First-principles data

PBE predicts that Ag2InGaTe4 (Ama2, #40) (biaxially strained by +2% in the (001) plane) has a computed VBM–CBM gap of 0.00 eV. In the lab, AgGa0.5In0.5Te2 (alloy, I-42d) shows a band gap of 1.16 eV (film, 295 K, optical absorption edge).
PBEsol predicts that W2PtSe2Te4 (P3m1, #156) (using the Cr2PtSe2Te4 cell parameters) (remark: doubtful) has a DOS within ~0.2 eV of E_F of 0.367 states/eV per atom.
PBE predicts that SbTe (P6_3/mmc, #194) (initial structure: NiAs type) has a computed VBM–CBM gap of 0.00 eV.
LDA predicts that Zr2As3PS12 (Pm, #6) (shear strain of +0.75% between the [001] and [010] directions) has an effective mass of electrons of 0.75 mₑ.
PBEsol predicts that zinc-blende ZnS (F-43m) (+1% uniaxial strain along [111]) has a static ε_r of 9.0. Measurements on unstrained ZnS (β, F-43m) find a static permittivity of 8.3.
LDA gives GeSb2S4 (R3m, #160) an average volume per atom of 21.9 A^3/atom.
PBE predicts that BiMn2VO7 (Cm, #8) (biaxially strained by +2% in the (001) plane) has an effective mass of electrons of 0.77 mₑ.
SevenNet-0 (machine-learned potential) predicts that Fe5Co3 (Cmmm, #65) (biaxially strained by -0.75% in the (001) plane) (remark: doubtful: it relaxed to a cell whose proportions differ from the given one's by over 8%) has an average volume per atom of 11.1 A^3/atom.
PET-OMAD-S (machine-learned potential) gives SnSi2C3 (P3m1, #156) an average volume per atom of 12.5 A^3/atom.
PBEsol predicts that Fe7O8 (R-3m, #166) has a cell parameter a of 5.843 angstrom, a c lattice constant of 14.97 angstrom, a ρ of 5.839 g/cm^3, a mean nearest-neighbour distance of 2.067 angstrom, a minimum first-shell coordination distance d_min of Fe of 2.042 angstrom and a longest Fe bond length in the first coordination shell of 2.112 angstrom.
PBEsol predicts that ordered Hf0.75Zr0.25N (Imm2, #44) has a computed VBM–CBM gap of 0.00 eV.
PBE predicts that LiNbSO (Pmm2, #25) has a longest S bond length in the first coordination shell of 2.401 angstrom.
PBE+D3(BJ)+SOC gives CdMgBr2I2 (Pmm2, #25) a formation enthalpy of -1.24 eV atom⁻¹.
PBE+U gives GdZn2Al (R-3m, #166) a total magnetic moment per atom of 0.00 Bohr magnetons per atom.
LDA predicts that ordered PbSe0.5Te0.5 (R-3m, #166) (remark: doubtful: it includes the strain energy of another functional's geometry) has a formation enthalpy of -0.44 eV atom⁻¹.
PBE gives HfO2 (Pnma) (on the lattice of TiO2) (remark: doubtful) a hole effective mass (harmonic mean over directions) of 2.879 mₑ.
PET-MAD-S 1.6 (machine-learned potential) predicts that rocksalt SnP (Fm-3m, #225) (uniaxial [001] strain of +3%) (remark: without LO-TO splitting) has a highest Γ-point phonon frequency of 111 cm^-1.
PBEsol gives GaAlO3 (Cm, #8) (biaxially strained by +0.75% in the (001) plane) an effective mass of electrons of 0.31 mₑ.
PBEsol gives TiMoCo (Ima2, #46) (biaxially strained by +2.4% in the (100) plane) a computed VBM–CBM gap of 0.00 eV.
PBE0@PBE gives BaCaHfZrO6 (I-4, #82) (biaxially strained by -0.5% in the (100) plane) a computed VBM–CBM gap of 6.42 eV.
SevenNet-l3i5 (machine-learned potential) gives SnGe2S3 (P-3m1) a softest optical mode frequency at q = 0 (negative if unstable) of -109.5 cm^-1.
PBE gives LaBiGa2O6 (P4/mmm, #123) (under an applied pressure of 2.5 GPa) a computed VBM–CBM gap of 2.60 eV.
PBE gives GeHfO4 (Cmmm, #65) (remark: without LO-TO splitting) a highest Γ-point phonon frequency of 774 cm^-1.
PBE predicts that PbZrO3 (P4mm, #99) has an average volume per atom of 14.9 A^3/atom. Experimentally, PbZrO3 (Pbam) has a volume of 14.27 Å³/atom (100 K, diffraction).
PET-OMat-S (machine-learned potential) gives TlBiS2 (R-3m, #166) (+1.5% (0001) biaxial strain, out-of-plane dimension fixed) a softest optical mode frequency at q = 0 (negative if unstable) of 33.33 cm^-1.
WC predicts that MgCo2 (P6_3/mmc, #194) (without spin polarization) has a DOS within ~0.4 eV of E_F of 1.329 states/eV per atom.
GW (G0W0@PBE) gives ordered W0.25Mo0.75S2 (Pmm2, #25) a computed VBM–CBM gap of 1.34 eV.
PBE gives Sc2PbS4 (Pnma, #62) an average volume per atom of 21.9 A^3/atom. As measured, it has a volume of 21.40 Å³/atom (diffraction).
PBE predicts that Co6HfZr2Si6 (C2/m, #12) (uniaxial [100] strain of +0.75%) has an average volume per atom of 13.5 A^3/atom.
PET-OMat-S (machine-learned potential) predicts that ordered ZrSe0.75S0.25 (Pm-3m, #221) has an average volume per atom of 19.9 A^3/atom.
PBE+U predicts that Ca2MnCr3O9 (P21/m) has a formation enthalpy of -2.40 eV atom⁻¹.
PBEsol predicts that orthorhombic CaBr2 (biaxially strained by -2.4% in the (100) plane) has a computed VBM–CBM gap of 4.39 eV.